Simulation summary

Cr2Cl3Br3 (space group R3), sheet, 2 layers
functional: MS2
magnetic moment: 0.8 μB/atom

MnK2F4 (space group I4/mmm)
functional: GGA-PBEsol
magnetic moment: 0.7 μB/atom

V2CdMnO7 (space group C2)
functional: GGA-PBE
magnetic moment: 0.5 μB/atom

Pd3Mn3Si2Ge (space group P-6)
functional: WC
magnetic moment: 1.0 μB/atom

Heusler MnCo2Si (space group Fm-3m), (110) surface, 7.8 Å film
functional: GGA-PBE
magnetic moment: 1.1 μB/atom

tetragonal FeTe (space group P4/nmm)
functional: rev-vdW-DF2
magnetic moment: 1.0 μB/atom

Au2Mn (space group I4/mmm), (001) surface plane, 17.2 Å thin film
functional: GGA-PBE
magnetic moment: 1.4 μB/atom

Ni2Fe3 (space group C2/m)
functional: AM05
magnetic moment: 1.8 μB/atom
experiment: Fe0.6Ni0.4 (alloy, Fm-3m): saturation moment per atom 1.673 μB (5 K, SQUID magnetometry)